First-principles data

GGA-PBEsol predicts that In2GaP3 [#119] (biaxially strained by -2% in the (110) plane) has a lattice parameter along the a axis of 4.048 Å, a unit-cell parameter c of 16.91 Å, a mass density of 4.705 g/cm3, a mean nearest-neighbor separation of 2.445 Å, a shortest Ga–neighbor distance in the first coordination shell of 2.381 Å and a longest Ga bond length in the first coordination shell of 2.381 Å.

GGA-PBE gives PrY7MnIn3 [#186] a lattice parameter along the a axis of 10.51 Å and a unit-cell parameter c of 7.088 Å.

GGA-PBE gives ordered GaAs0.5Sb0.5 [#26] (-2% uniaxial strain parallel to [100]) a lattice parameter along the a axis of 4.138 Å, a b of 7.344 Å, a unit-cell parameter c of 6.967 Å, a mass density of 5.272 g/cm3, a mean nearest-neighbor separation of 2.534 Å and a shortest As–neighbor distance in the first coordination shell of 2.493 Å.

r²SCAN gives Mo3Sb2 [R-3m] a lattice parameter along the a axis of 5.794 Å, a unit-cell parameter c of 20.21 Å, a mass density of 9.008 g/cm3, a mean nearest-neighbor separation of 2.755 Å, a shortest Mo–neighbor distance in the first coordination shell of 2.690 Å and a longest Mo bond length in the first coordination shell of 3.073 Å.

GGA-PBEsol predicts that Ba3ZrTi2O9 [#99] (biaxially strained by -1.2% in the (001) plane) has a lattice parameter along the a axis of 4.016 Å, a unit-cell parameter c of 12.37 Å, a mass density of 6.184 g/cm3, a mean nearest-neighbor separation of 2.128 Å, a shortest Ba–neighbor distance in the first coordination shell of 2.763 Å and a longest Ba bond length in the first coordination shell of 3.109 Å.

GGA-PBEsol gives VCrB7C [#6] (biaxially strained by +0.75% in the (001) plane) a lattice parameter along the a axis of 4.759 Å, a b of 2.842 Å, a unit-cell parameter c of 5.450 Å, a mass density of 4.295 g/cm3, a mean nearest-neighbor separation of 1.791 Å and a shortest C–neighbor distance in the first coordination shell of 1.688 Å.

GGA-PBE gives monoclinic AlNbO4 [C2/m] a lattice parameter along the a axis of 12.24 Å, a b of 3.789 Å, a unit-cell parameter c of 6.536 Å, a mass density of 4.230 g/cm3, a mean nearest-neighbor separation of 1.871 Å and a lattice parameter β (conventional cell) of 107.8 °. In the lab, AlNbO4 (C2/m) shows a = 12.156, b = 3.735, c = 6.489 Å (X-ray powder diffraction, on the paper's own axes).

GGA-PBE gives ordered Ge0.5Si0.5O2 [#20] (+1% uniaxial strain parallel to [001]) a lattice parameter along the a axis of 7.175 Å, a b of 7.184 Å, a unit-cell parameter c of 7.184 Å, a mass density of 2.955 g/cm3, a mean nearest-neighbor separation of 1.656 Å and a shortest Si–neighbor distance in the first coordination shell of 1.635 Å.

GGA-PBEsol gives Cs2RbInF6 [#225] a lattice parameter along the a axis of 9.435 Å, a mass density of 4.588 g/cm3, a mean nearest-neighbor separation of 2.391 Å, a shortest Rb–neighbor distance in the first coordination shell of 2.634 Å and a longest Rb bond length in the first coordination shell of 2.634 Å.

GGA-PBE predicts that Na5LiS6 [#38] (pressurized to 0.5 GPa) has a lattice parameter along the a axis of 5.327 Å, a b of 13.01 Å, a unit-cell parameter c of 7.476 Å, a mass density of 2.014 g/cm3, a mean nearest-neighbor separation of 2.487 Å and a shortest Na–neighbor distance in the first coordination shell of 2.850 Å.

GGA-PBE predicts that DyVSb3 [#57] has a lattice parameter along the a axis of 12.79 Å, a b of 6.271 Å and a unit-cell parameter c of 5.996 Å.

GGA-PBEsol predicts that SnGeSiN4 [Pm] (+0.5% uniaxial strain along [100]) has a lattice parameter along the a axis of 7.988 Å, a b of 3.123 Å, a unit-cell parameter c of 8.091 Å, a mass density of 5.123 g/cm3, a mean nearest-neighbor separation of 1.829 Å and a shortest Ge–neighbor distance in the first coordination shell of 1.813 Å.